Q: What does GFN1-xTB (tight binding) give for SnGe3 (space group P6_3mc, No. 186) (uniaxial [0001] strain of +1.5%)?
A: The volume is 26.3 Å³/atom.

Task: estimate the LDA result for TaInS2Se2 (space group Pm, No. 6) (biaxial ε∥ = +0.5%, (100) plane).
Answer: volume 22.6 Å³/atom

As measured, NiFe (P4/mmm) has a volume of 11.49 Å³/atom (diffraction).
Task: estimate the LDA result for NiFe (space group R-3m, No. 166).
Answer: volume 10.3 Å³/atom

Q: What does PBE give for LaCoAs (space group P63/mmc)?
A: The volume is 20.6 Å³/atom.

As measured, unstrained GeO2 (P42/mnm) has a volume of 9.23 Å³/atom (diffraction).
Q: What does PBEsol give for GeO2 (space group C2/c, No. 15) (biaxial ε∥ = +1%, (001) plane)?
A: The volume is 16.0 Å³/atom.

Task: estimate the PBE result for ZnMg3O4 (space group P4/mmm, No. 123).
Answer: volume 9.7 Å³/atom

Task: estimate the PBEsol result for Al3Ga2InN6 (space group P3m1, No. 156) (uniaxial [0001] strain of -3%).
Answer: volume 11.4 Å³/atom

Task: estimate the PBE result for Rb5Cl4I (space group P4/mmm, No. 123).
Answer: volume 39.8 Å³/atom

Q: What does PBEsol give for CdZnTe2 (space group R3m)?
A: The volume is 30.8 Å³/atom.

Task: estimate the PBE+D3(BJ) result for Ga3InSe4 (space group P3m1, No. 156).
Answer: volume 25.7 Å³/atom

Task: estimate the MACE-MPA-0 (machine-learned potential) result for TaTi3Si2Ge2 (space group Pmmm) (+4.5% uniaxial strain along [010]).
Answer: volume 16.2 Å³/atom

Task: estimate the PET-OMAD-S (machine-learned potential) result for AuY2P3 (space group P-6m2, No. 187).
Answer: volume 20.6 Å³/atom

Task: estimate the PBE result for NbMo (space group Cmmm) (-2% biaxial strain in the (001) plane).
Answer: volume 16.4 Å³/atom

Q: What does PBE give for AlGaNSb (space group Pmm2, No. 25)?
A: The volume is 19.1 Å³/atom.

Q: What does MACE-MPA-0 (machine-learned potential) give for TiNbO4 (space group P-4m2) (at 1.5 GPa)?
A: The volume is 10.6 Å³/atom.

Measurements on unstrained RuLa2LiO6 (P21/c) find a volume of 12.20 Å³/atom (diffraction).
Task: estimate the PET-OMat-S (machine-learned potential) result for double perovskite RuLa2LiO6 (biaxial ε∥ = -1.5%, (010) plane).
Answer: volume 12.5 Å³/atom

Measurements on AlNaSi (P4/nmm) find a volume of 21.03 Å³/atom (diffraction).
Q: What does PBEsol give for AlNaSi (space group P4/nmm, No. 129)?
A: The volume is 20.6 Å³/atom.

As measured, SiO2 (Fd-3m) has a volume of 15.04 Å³/atom (diffraction).
Task: estimate the MACE-MPA-0 (machine-learned potential) result for β-cristobalite SiO2 (space group Fd-3m, No. 227).
Answer: volume 17.3 Å³/atom

Task: estimate the PBE+U result for ZnNiTe3O8 (space group C2, No. 5).
Answer: volume 15.1 Å³/atom

Q: What does SevenNet-0 (machine-learned potential) give for SnHfSr2O6 (space group I4/m, No. 87) (biaxial ε∥ = -0.5%, (001) plane)?
A: The volume is 13.7 Å³/atom.

Experiment gives unstrained CuBr (F-43m) a volume of 23.03 Å³/atom (diffraction).
Q: What does GFN1-xTB (tight binding) give for gamma-CuBr (uniaxial [111] strain of -1%)?
A: The volume is 24.4 Å³/atom.

Q: What does EAM (force field) give for NiCo5Fe2 (space group P4/mmm, No. 123)?
A: The volume is 11.2 Å³/atom.

As measured, AlN (P63mc) has a volume of 10.43 Å³/atom (diffraction).
Task: estimate the PBEsol result for wurtzite AlN (space group P63mc).
Answer: volume 10.5 Å³/atom

In the lab, Y2O3 (Ia-3) shows a volume of 14.87 Å³/atom (diffraction).
Task: estimate the PBEsol result for Y2O3 (space group P21/m).
Answer: volume 13.4 Å³/atom